Simulation summary

## chalcopyrite ZnGeP2 [I-42d]
BLYP results
remark: of the electrons alone, at long wavelengths
refractive index n: 3.63
birefringence: 0.0752
observed: refractive index = 3.1 (chalcopyrite, mid-infrared), size of the birefringence = 0.04 (at 10600 nm)

## niobium iron antimonide half-Heusler
r²SCAN+D4 results
unit cell dimension a: 5.911 Å
observed: a = 5.956 Å (300 K, powder XRD)

## orthorhombic NaScSe₂O₆ [Pnma, no. 62]
HSEsol results
unit cell dimension a: 12.677 Å
b-axis lattice constant: 5.453 Å
c: 8.093 Å
observed: a = 12.807, b = 5.465, c = 8.141 Å (298 K, diffraction, on the paper's own axes)

## trigonal Cd₂SrSb₂ [P-3m1, no. 164]
LAK results
formation energy from the elements: -0.61 eV/atom

## monoclinic Sr₂YTaO₆ (strontium yttrium tantalate) [P2₁/c, no. 14]
HSE06+D3 results
formation energy from the elements: -3.39 eV/atom

## monoclinic K₄GeP₄S₁₂ [C2/c, no. 15]
B3LYP results
remark: it relaxed far from the starting structure
calculated E_gap: 3.70 eV
observed: K4GeP4S12 (monoclinic): band gap = 3.0 eV (single crystal)

## delafossite copper aluminum oxide [R-3m, no. 166]
B3LYP results
remark: of the electrons alone, at long wavelengths
refractive index n: 2.11
birefringence: 0.225

## marcasite ruthenium diphosphide
HSE06+D3 results
unit cell dimension a: 5.050 Å
b-axis lattice constant: 5.822 Å
c: 2.818 Å
observed: a = 5.117, b = 5.891, c = 2.871 Å (diffraction, on the paper's own axes)